{"formula": "Ti₄In₃", "sg": "No. 139", "xc": "r2SCAN", "magnetic moment per atom [μB/atom]": 0.00}
{"formula": "D019 Mn₃Ge", "xc": "r2SCAN", "density [g/cm^3]": 7.22, "formation energy ΔEcp relative to the most competing phases [meV atom⁻¹]": 36, "atomization energy per atom [eV per atom]": 3.51, "total DOS at the Fermi energy [per eV per atom]": 0.59}
{"formula": "NbTe5", "sg": "Cmcm", "case": "(010) surface", "xc": "RPBE", "H adsorption energy (RPBE) [eV]": 0.89, "Cl adsorption energy (RPBE) [eV]": 0.30, "difference in energy of adsorption (H minus Cl) at the GGA-RPBE level [eV]": 0.59}
{"formula": "La₃₆W₅TeO₇₂", "sg": "No. 2", "xc": "r2SCAN", "computed electronic band gap [eV]": 3.60}
{"formula": "Er2Sn2O7", "sg": "Fd-3m", "xc": "HSE06", "density [g/cm^3]": 8.26, "formation energy ΔEcp relative to the most competing phases [meV atom⁻¹]": -41}
{"formula": "ordered SiTe₀.₂₅S₀.₇₅", "sg": "No. 31", "xc": "r²SCAN+rVV10", "density [g/cm^3]": 3.24, "formation energy ΔEcp relative to the most competing phases [meV atom⁻¹]": 584, "atomization energy per atom [eV per atom]": 3.73}
{"formula": "4H-Ag", "sg": "P63/mmc", "xc": "r2SCAN", "mean atomic volume [Å3/atom]": 17.3, "experimental value": "volume = 18.04 Å³/atom (diffraction)"}
{"formula": "Ti2VMo2", "sg": "I4/mmm", "xc": "r2SCAN", "remark": "the magnetic order is undecided", "magnetic moment per atom [μB/atom]": 0.00}
{"formula": "Nb₂Te", "sg": "No. 12", "xc": "r2SCAN", "surface energy weighted by Wulff facet area fractions [J/m2]": 0.696, "Wulff area fraction of the main facet family [%]": 49, "equilibrium morphology flatness": 1.84, "elongation of the equilibrium crystal shape": 1.45, "degree of sphericity of the equilibrium crystal habit": 0.80, "energy of formation for a particle 5 nanometres in size [eV per atom]": -0.190}
{"formula": "TiNb₂O₆", "sg": "No. 150", "xc": "r2SCAN", "density [g/cm^3]": 5.42, "formation energy ΔEcp relative to the most competing phases [meV atom⁻¹]": 49, "atomization energy per atom [eV per atom]": 6.77, "total DOS at the Fermi energy [per eV per atom]": 0.40}
{"formula": "MgZn₇In₈P₈S₈", "sg": "No. 1", "case": "(131̄) slab", "xc": "r2SCAN", "surface formation energy [J/m2]": 0.58}
{"formula": "hexagonal ZnTiO₃", "xc": "HSE06", "magnetic moment per atom [μB/atom]": 0.00}